Computed values

In experiments on unstrained CoVSi (Pnma), the volume is 12.23 Å³/atom (293 K, diffraction). According to PBEsol, CoVSi in F4̄3m (+1.6% (001) biaxial strain) has a mean atomic volume of 13 Å3/atom.

According to HSE12s, Ru₃Co in C2/m has a mean atomic volume of 13 Å3/atom.

At the MS-B86bl level, Mg₂BaN₂ in P3̄m1 (at a pressure of 6 GPa) shows a mean atomic volume of 15 Å3/atom.

According to MACE-MPA-0 (machine-learned potential), Cu₂ZrHf in P4mm has a mean atomic volume of 17 Å3/atom.